- Nb₃Al₃N₈ in P6̄, at a pressure of 15 GPa: DFT-LDA (remark: doubtful) theoretical band gap 0.47 eV
- CoMo in R3̄m: PET-OMat-S (machine-learned potential) (remark: not the ground state) relative energy E_rel (reference: P4/mmm structure) 106.1 meV/atom
- L12 FeNi₃ in Pm3̄m, -3% isotropic strain within the (001) plane: DFT (PBE) D_calc 8.926 g/cm^3, mean nearest-neighbour (NN) spacing 2.429 Å, shortest Fe–neighbor distance in the first coordination shell 2.429 Å, distance from Fe to its farthest first-shell neighbor 2.509 Å, strain component in the direction normal to (001) 3.254 %
- magnesium metagermanate (MgGeO₃) in R32, +1.6% isotropic strain within the (112̄0) plane: PBEsol+D3(BJ) theoretical band gap 2.87 eV [lab value: unstrained MgGeO3 (Pbca): optical gap 5.68 eV (polycrystal, 295 K, diffuse reflectance)]